First-principles data

- LaSc2GaO6 (space group R3): MACE-MPA-0 (machine-learned potential) formation enthalpy -3.2 eV per atom
- Pt$_3$Au (space group Pm$\bar{3}$m, No. 221): PET-MAD-S 1.6 (machine-learned potential) bulk modulus 197 GPa
- In$_2$Al$_2$N$_3$P (space group Pmm2, No. 25), $\mathrm{Pb_{Al}}$ defect (next to 2 N), 1 out of 8: PBEsol D(E) averaged from about 0.4 eV below to about 0.4 eV above E$_F$ 0.155 states/eV per atom
- As2Se3 (space group P21/c), sheet, 2 layers: LDA computed E$_{gap}$ 1.0 eV; vs expt.: bulk As2Se3 (P21/c): band gap 1.8 eV
- Ge$_2$SnSi$_3$N$_8$ (space group C2, No. 5): LDA formation enthalpy -0.8 eV per atom
- ScAlN$_2$ (space group R$\bar{3}$m, No. 166), $\mathrm{V_{Sc}}^{0}$ defect, biaxial ε$_∥$ = +2% in (0001) ({111} in cubic indices), 32 atoms/cell, μ$_i$ from the pure elements: r²SCAN (remark: doubtful: it includes the strain energy of another functional's geometry) energy of formation 9.7 eV
- InGaS$_3$ (space group C2/m, No. 12), (100) surface, 8.0 Å thin film: PBEsol electron affinity (EA) 5.3 eV
- bcc gold: PW91 computed E$_{gap}$ 0.0 eV; vs expt.: Au (Fm-3m): band gap 0 eV (a metal, no gap)
- BaAg$_2$SnS$_4$ (space group I222, No. 23), $\mathrm{Sb_{Sn}}$ defect, 1 out of 4: SevenNet-0 (machine-learned potential) energy of substitution 0.8 eV
- α-quartz silica (space group P3$_1$21, No. 152), (0001) surface, 9.2 Å thin film: PBEsol IP 8.4 eV; vs expt.: SiO2 (amorphous): ionisation energy 9.4 eV
- TaNbCo6 (space group P4/mmm), Cu substituting for Co (next to 8 Co and 4 Ta), 16.7% Cu: revPBE total spin moment m$_s$ of the cell 0.000 μ_B, maximum atom-resolved spin moment 0.000 μ_B
- BaMg$_2$Tl (space group Fm$\bar{3}$m, No. 225), (110) surface, 5.4 Å thin film: PBEsol work function φ 2.4 eV
- TaW (space group Pm-3m), (110) surface, 11.5 Å film: r²SCAN D(E) averaged from about 0.2 eV below to about 0.2 eV above E$_F$ 0.776 states/eV per atom
- ZrSnSe$_4$ (space group P2/m, No. 10), two-dimensional crystal, 2-layer-thick film: PBE D(E) averaged from about 0.2 eV below to about 0.2 eV above E$_F$ 0.241 states/eV per atom
- L11 PtCo (space group R$\bar{3}$m, No. 166), (11$\bar{2}$0) surface, 6.8 Å thin film: MEAM (force field) E$_{surf}$ 2.3 J/m^2
- zircon-type BNbO$_4$, (110) surface, 6.5 Å thin film: WC computed direct band gap 2.722 eV
- CoPd (space group Fd$\bar{3}$m, No. 227), (001) surface, 7.5 Å thin film: PBE E$_{surf}$ 1.7 J/m^2
- HfZr2GeO8 (space group Pm), Nb substituting for Zr (site 1 of 2), 1 in 4: PBEsol (remark: doubtful) maximum atom-resolved spin moment 0.317 μ_B
- K$_3$NbO$_8$ (space group I$\bar{4}$2m, No. 121), $\mathrm{V_{K}}^{0}$ defect (8-fold site), supercell of 24 atoms: PBEsol total spin moment m$_s$ of the cell 1 μ_B, maximum atom-resolved spin moment 0.083 μ_B
- orthorhombic nickel germanide, (100) surface, 7.9 Å thin film: PBEsol (remark: doubtful: it includes the strain energy of another functional's geometry) E$_{surf}$ 2.1 J/m^2
- 2H-tungsten disulfide, two-dimensional crystal, 3-layer-thick film: HSE06@PBE IP 5.4 eV; vs expt.: WS2 (R3m): ionisation energy 5.74 eV (film, 1 layer)
- rubidium perrhenate (RbReO$_4$) (space group C2/c, No. 15), $\mathrm{Tc_{Re}}$ defect, 1 out of 4: rev-vdW-DF2 computed largest energy gap near the Fermi level 3.642 eV, computed highest occupied to lowest unoccupied eigenvalue gap 3.642 eV
- Zr2Ti2Mg3Cd (space group I4mm), Ta substituting for Zr (site 2 of 2), 10% Ta: optB88-vdW D(E) averaged from about 0.4 eV below to about 0.4 eV above E$_F$ 0.711 states/eV per atom
- Sb2SSeTe (space group R3m), sheet, 3 layers: r2SCAN+D3(BJ) (remark: doubtful) electron affinity (EA) 4.0 eV
- Mg$_2$CdZnO$_4$ (space group P4mm, No. 99), (110) surface, 6.6 Å thin film: HSE06@PBE IP 6.1 eV
- cadmium oxide (CdO) (space group F$\bar{4}$3m, No. 216), (110) surface, 10.9 Å thin film: PBE+D3(BJ) electron affinity (EA) 5.2 eV
- Li$_4$Cu$_3$AgS$_4$ (space group I$\bar{4}$2m, No. 121): PET-OMAD-S (machine-learned potential) average volume per atom 15 Å3/atom
- Y$_2$Ga$_2$AlInN$_6$ (space group P1, No. 1), $\mathrm{V_{N}}^{0}$ defect (site 4 of 6), supercell of 36 atoms: PBE mean radial displacement of the defect's first coordination shell (positive outward) -0.067 Å, largest displacement of a host atom 0.200 Å
- Hf$_3$ZrV$_2$Re$_6$ (space group P3m1, No. 156): SevenNet-l3i5 (machine-learned potential) modulus of rigidity (Hill average) 10.04 GPa, Young's modulus (Voigt–Reuss–Hill average) 29.70 GPa, largest normal-mode wavenumber at the simulation cell's Brillouin-zone center 328.7 1/cm, ΔE$_{mix}$ vs. P63/mmc Hf$_2$VRe$_3$ and P63/mmc Zr$_2$VRe$_3$ -0.393 meV per atom, ν$_{VRH}$ 0.479
- Co$_2$NiSi$_6$ (space group I4/mmm, No. 139), (101) surface, 11.1 Å thin film: PBE D(E) averaged from about 0.2 eV below to about 0.2 eV above E$_F$ 0.382 states/eV per atom
- wurtzite GaP (space group P63mc): PBE a-axis lattice constant 3.882 Å, c 6.396 Å, density ρ 4.007 g/cm³, mean nearest-neighbour distance 2.381 Å, avg. distance from P to its 4 NNs 2.384 Å; vs expt.: GaP (P63mc): a = 3.839, c = 6.34 Å (nanostructure, powder X-ray diffraction); GaP (cubic -43m, F-43m): density 4130 kg/m³
- SrCa$_3$Hg$_2$Sn$_2$ (space group P$\bar{4}$m2, No. 115): PET-MAD-S 1.6 (machine-learned potential) modulus of rigidity (Hill average) 35.31 GPa, Young's modulus (Voigt–Reuss–Hill average) 82.32 GPa, largest normal-mode wavenumber at the simulation cell's Brillouin-zone center 204.2 1/cm, ΔE$_{mix}$ vs. Fm$\bar{3}$m Sr$_2$HgSn and Fm$\bar{3}$m Ca$_2$HgSn 8.497 meV per atom, ν$_{VRH}$ 0.166, longitudinal wave speed c$_L$ in a polycrystal 3.814 km s⁻¹